## ReOCl3 in C2/m
r²SCAN+rVV10 results
formation energy: -1.15 eV per atom

## CoV2B6 in P6/mmm
r2SCAN results
volume: 7.5 Å³ per atom

## AgI7Br2 in C2
HSE06 results
computed band gap: 1.56 eV

## FeTi4Ge3 in I4/mcm, double counting: fixed, kelvin: 600
PBEsol+DMFT at 600 K with a fixed double counting results
magnetic ions' share of the states at the poorer edge of the gap by DMFT, taken as 0 if there is no gap or a wide band sets it: 0.0 %

## MnNa2Cl4 in Pbam
PBE results
volume: 23.3 Å³ per atom
observed: volume 22.66 Å³/atom (diffraction)

## Y2SiI2 in P-3m1
r²SCAN+rVV10 results
magnetic moment: 0.00 μB per atom

## OsLaPH in P4/nmm
r2SCAN results
bulk modulus: 108 GPa

## BaK2GeSe4 in I-42m
HSEsol results
volume: 29.5 Å³ per atom

## Pb2BaCl6 in P-62c
r²SCAN+rVV10 results
volume: 26.1 Å³ per atom

## Heusler AlMnAu2
r2SCAN results
formation energy: -0.37 eV per atom

## AgCsO in Cmcm
AFQMC on cohesion (against r²SCAN+rVV10) results
correction by AFQMC to the cohesive energy: -0.18 eV per atom

## PbIBr in Pnma
r²SCAN+rVV10 results
formation energy: -0.90 eV per atom

## RhSCl in P-3m1
r²SCAN+D4 results
volume: 18.8 Å³ per atom

## K2PtCl6-type potassium hexachlorotitanate(IV)
PBE results
magnetic moment: 0.00 μB per atom

## FeLiCs2F6 in P-3m1
r²SCAN+U results
density: 4.27 g/cm³
energy above competing phases: 6 meV/atom

## TiCl3 (titanium(III) chloride) in Fddd
a study of an altermagnet's splitting in HSE06 (with r²SCAN+U+rVV10's k-mesh correction) results
mean altermagnetic splitting in HSE06: 0.027 eV

## La9Mn2I8 in P-3m1
r2SCAN results
computed band gap: 0.00 eV

## AgMgVF6 in Imma
r2SCAN results
density: 3.62 g/cm³
energy above competing phases: 59 meV/atom
cohesive energy: 4.59 eV/atom

## CoAsO4 in I-4
r²SCAN+U results
density: 3.31 g/cm³
energy above competing phases: 106 meV/atom

## SnCaK2O4 in P2/m, gap: HSE06, wavelength: 589, thickness: 500
an independent-particle absorption spectrum (r²SCAN, shifted to HSE06's gap) results
computed height of the onset of absorption above the band gap: 0.25 eV
spread of the onset of absorption between polarisations: 0.50 eV
absorption coefficient at 589 nm: 0.00 per μm
limiting solar efficiency of a film 500 nm thick: 0.3 %
refractive index at 589 nm: 1.83
birefringence at 589 nm: 0.060

## Ta4Pa4N11 in Pm
r2SCAN results
density: 12.08 g/cm³
cohesive energy: 7.32 eV/atom
states at Fermi level: 0.55 per eV per atom

## NaBeH3 in Pm-3m
r2SCAN results
computed band gap: 1.26 eV

## K2AsH in Cmcm
r²SCAN+rVV10 results
computed band gap: 1.43 eV

## ScMnBa2O5 in Pnma
r²SCAN+U results
volume: 14.9 Å³ per atom

## LaBi (lanthanum monobismuthide) in Fm-3m
r2SCAN results
magnetic moment: 0.00 μB per atom

## Heusler SnTiCo2 in Fm-3m, transition: Curie
PBE force theorem results
Curie-Weiss temperature by the force theorem: 534 K
magnon bandwidth by the force theorem: 613 meV
spin-wave stiffness by the force theorem: 454 meV Å²
observed: Curie-Weiss temperature 376 K (L2_1)

## Ag3RbBr4 in I-42m
r2SCAN results
magnetic moment: 0.00 μB per atom

## Na2GeOsO6 in P21/c
r2SCAN results
formation energy: -1.54 eV per atom

## Nb2Ti2As3 in I213
r2SCAN results
formation energy: -0.80 eV per atom

## AgNaC2 in P-6m2
r2SCAN results
computed least direct gap: 2.81 eV

## VCrFeO7 in R3
r²SCAN+U results
volume: 16.3 Å³ per atom

## NiAgF3 in Cmcm
G0W0@HSE06 results
least direct gap within one spin by G0W0 from HSE06: 5.61 eV
splitting of the conduction edge between the spins by G0W0 from HSE06: 0.00 eV
band gap by G0W0 from HSE06: 5.37 eV
splitting of the valence edge between the spins by G0W0 from HSE06: 0.00 eV